- TiGeSi in C2/c, (001) surface, 6.5 Å film: GGA-PBE density of states within about 0.2 eV of the Fermi energy 0.978 states/eV per atom
- orthorhombic GeS: GGA-PBEsol unit-cell edge length a 10.31 Å, b 3.665 Å, unit cell dimension c 4.149 Å; vs experimental value: a = 10.494, b = 3.642, c = 4.305 Å (orthorhombic layered, single crystal, 300 K, single-crystal XRD, on the paper's own axes)
- (10-10) wurtzite Si$_{0.5}$Ge$_{0.5}$ surface in P6$_{3}$mc, 16.9 Å film, hydrogen-capped: r²SCAN (remark: doubtful: it includes the strain energy of another functional's geometry) surface energy referenced to the bulk and molecular H$_{2}$ 0.230 J m-2
- Sc3InAlN5 in I4mm, (110) surface, 8.9 Å film: GGA-PBEsol VBM depth below vacuum 3.9 eV
- Ta2Mo2AsP3 in Cm, neutral As-on-P antisite (site 3 of 3), 24-atom cell: GGA-PBEsol density of states within about 0.4 eV of the Fermi energy 0.364 states/eV per atom
- (11-20) ordered Ga$_{0.5}$Al$_{0.5}$N surface in P3m1, 7.9 Å film: r2SCAN+D3(BJ) VBM depth below vacuum 5.9 eV
- ordered TaAs$_{0.5}$P$_{0.5}$ in P-6m2, neutral missing phosphorus atom (v$_{P}$), 36-atom cell, from the pure elements: GGA-PBEsol ΔE$_{f}$ 4.9 eV
- MoPt2-type VPt2 in Immm, (010) surface, 5.7 Å film: GGA-PBEsol density of states within about 0.2 eV of the Fermi energy 1.409 states/eV per atom
- W4Re in R-3m, (0001) surface, 13.6 Å film: GGA-PBE computed energy gap 0.0 eV
- (11-20) TiHfCN surface in R3m, 7.8 Å film: vdW-DF-cx density of states within about 0.2 eV of the Fermi energy 0.285 states/eV per atom
- Pt$_{3}$S$_{2}$Se$_{4}$ in P-3m1: GGA-PBE density of states within about 0.4 eV of the Fermi energy 0.211 states/eV per atom
- PdTeSe in P3m1, neutral Te-on-Pd antisite, 27-atom cell: GGA-PBEsol density of states within about 0.4 eV of the Fermi energy 0.422 states/eV per atom